r²SCAN run on Sc5YN6 in P4/mmm finished: lowest optical phonon frequency at Γ (imaginary shown as negative) = 121.1 cm-1
DFT-LDA run on chromium antimonide (CrSb₂) in Fdd2, +3% biaxial strain in the (010) plane, other dimensions held finished: net magnetic moment μ = 0.0 μB per atom [experimental value: unstrained CrSb2 (I4/mcm): saturation moment per atom = 0.4 μB (saturation moment)]
PET-OMat-S (machine-learned potential) run on Sn in Pm3̄m finished: bulk elastic modulus = 47 GPa [experimental value: Sn (I41/amd): bulk modulus = 52 GPa (polycrystal, annealed, commercial purity)]
MACE-MPA-0 (machine-learned potential) run on W₃TaSe₆Te₂ in Pmm2 (remark: doubtful: it includes the strain energy of another functional's geometry) finished: ΔEf = -0.5 eV atom⁻¹
PET-OMAD-S (machine-learned potential) run on Ag₂In intermetallic in Pmm2, +2.4% biaxial strain in the (100) plane finished: volume per atom = 19 Å^3/atom
rev-vdW-DF2 run on SnTi₂CGe₂ in P3m1 finished: ΔEf = 0.2 eV atom⁻¹
HSE run on CdGeI₄, nanosheet finished: electron affinity (EA) = 3.5 eV
PBE+U run on Pb₃Co₂Ge₄O₁₄ in P1 finished: max. atomic spin moment ms = 2.980 Bohr magnetons